First-principles data

Task: estimate the GW (G₀W₀@PBE) result for Si2CO6 (space group C2) (-2.4% uniaxial strain along [010]).
Answer: calculated minimum direct energy gap 9.687 eV

Q: What does PW91 give for tetragonal ordered Hf0.25Zr0.75O2 (space group P-4m2, no. 115) (remark: doubtful)?
A: The hole effective mass (harmonic mean over directions) is 1.248 m_0.

Task: estimate the DFT (LDA) result for K6RhCrF12 (space group R-3m).
Answer: magnetic moment 0.1 μ_B/atom

Q: What does PBE+D3(BJ) give for monoclinic aluminum trichloride (space group C2/m, no. 12) (+1.2% equibiaxial strain in (001))?
A: The first-shell Cl bond distance (max.) is 2.341 Å and the relative change in the (001) interplanar spacing is -0.299 %.

Q: What does PET-OMat-S (machine-learned potential) give for orthorhombic ordered InP0.25As0.75 (space group Pmm2, no. 25) (remark: without LO-TO splitting)?
A: The highest phonon wavenumber at q = 0 (without LO–TO splitting) is 288 cm^-1.

Task: estimate the HSE06@PBE result for rhombohedral AlGaO3 (space group R32, no. 155) (+1% equibiaxial strain in (0001)).
Answer: calculated energy gap 5.6 eV
In the lab, AlGaO3 (alloy, R-3c) shows a band gap of 6.45 eV (film, XPS energy-loss onset).

Q: What does SCAN give for CoNiZnSn (space group P4mm)?
A: The magnetic moment is 0.3 μ_B/atom.

Q: What does DFT (LDA) give for In2AlAs3 (space group P3m1)?
A: The V/N is 26 Å^3/atom.

Q: What does DFT-PBE give for tetragonal ordered InP0.5As0.5 (space group P-4m2, no. 115) ((001) plane strained biaxially by +3%, remaining dimensions unchanged)?
A: The mean NN distance is 2.667 Å, the d_min(In–first shell) is 2.652 Å and the first-shell In bond distance (max.) is 2.711 Å.

Task: estimate the PBE+U result for orthorhombic Co7LuO12 (space group Immm, no. 71).
Answer: magnetic moment 0.1 μ_B/atom

Task: estimate the DFT (LDA) result for hexagonal thorium monosilicide (space group P6_3/mmc, no. 194).
Answer: calculated energy gap 0.0 eV

Q: What does DFT-PBE give for tetragonal CeLaNiO4 (space group I4mm, no. 107) (+3% equibiaxial strain in (001))?
A: The V/N is 14 Å^3/atom.

Task: estimate the DFT-PBEsol result for orthorhombic ordered PtGe0.25Si0.75 (space group Cmc2_1, no. 36) (-0.5% equibiaxial strain in (001)).
Answer: V/N 15 Å^3/atom

Task: estimate the DFT-PBEsol result for tetragonal niobium monoarsenide (space group I4_1md, no. 109) (+1.2% [001] uniaxial strain).
Answer: mean transverse strain ε_trans -0.333 %

Q: What does DFT-HSE06 give for trigonal Ga4S2SeTe (space group P3m1, no. 156)?
A: The calculated energy gap is 1.3 eV.

Task: estimate the DFT-PBE result for rhombohedral AlN2Y (space group R-3m, no. 166).
Answer: frequency of the lowest Γ-point optical mode (negative values denote imaginary frequencies) 156.2 cm^-1 and mean high-frequency relative permittivity 8.059

Task: estimate the DFT-r2SCAN result for c-boron nitride (+1% equibiaxial strain in (001)).
Answer: strain energy 3.130 meV/atom and average in-plane stress (σxx + σyy)/2 (tensile > 0) 8.880 GPa

Q: What does MACE-MPA-0 (machine-learned potential) give for InGaAl2O6 (space group R3) (remark: without LO-TO splitting)?
A: The highest phonon wavenumber at q = 0 (without LO–TO splitting) is 666 cm^-1.

Task: estimate the DFT-PBEsol result for monoclinic InO3Sc (space group P2/m, no. 10).
Answer: formation energy per atom -2.7 eV atom⁻¹

Q: What does SevenNet-l3i5 (machine-learned potential) give for tetragonal strontium hafnium oxide (space group I4/mcm, no. 140)?
A: The relative energy vs. the Pm-3m polymorph is -25.90 meV/atom.

Q: What does DFT-PBE give for trigonal CMoSZr (space group P3m1, no. 156) (P3m1 configuration, 50% heteroatomic pairs) (remark: doubtful: it includes the strain energy of another functional's geometry)?
A: The total energy minus that of the P-6m2 configuration in which 100% of pairs are unlike is 16.32 meV/atom.

Q: What does DFT-PBEsol give for trigonal GaIn2N6Sc3 (space group P3m1, no. 156)?
A: The formation energy per atom is -1.0 eV atom⁻¹.

Q: What does DFT (LDA) give for VCr2Sn (space group Fm-3m) (remark: doubtful)?
A: The frequency of the lowest Γ-point optical mode (negative values denote imaginary frequencies) is 190.3 cm^-1.

Task: estimate the PET-OMat-S (machine-learned potential) result for rhombohedral N8Si5Zr (space group R-3m, no. 166).
Answer: K0 239 GPa